Calculated properties

Ta2O5(010) (Cmmm), film thickness 6.6 Å by PBE => electron affinity χ 3.70 eV; vs observed: Ta2O5 (phase not stated): electron affinity 3.2 eV
Nb3Mo3N4 (P4mm) by SevenNet-0 (machine-learned potential) => formation energy from the elements -0.74 eV/atom
TiTaC2(11-20) (R-3m), film thickness 9.3 Å by PBEsol => surface energy per unit area 3.92 J/m2
GeSi2(11-20) (P3m1), H-terminated 3.9 Å slab by SevenNet-l3i5 (machine-learned potential) => excess energy per unit surface area vs. the bulk and free H2 molecules 0.183 J/m2
NaCrSe2(11-20) (R-3m), film thickness 7.6 Å by r2SCAN => electron affinity χ 4.21 eV
metacinnabar (HgS), (110) face, film thickness 4.2 Å by HSE06 => theoretical minimum vertical band gap 2.106 eV; vs observed: HgS (F-43m): optical gap 0.54 eV (film, absorption edge from transmission and reflection)
Y2CdZrO6(001) (P2_1/c), film thickness 11.5 Å by MACE-MPA-0 (machine-learned potential) => surface energy per unit area 1.12 J/m2
Li (Im-3m), La substituting for Li, 1 in 54 by LDA => density of states within about 0.4 eV of the Fermi energy 0.540 states/eV per atom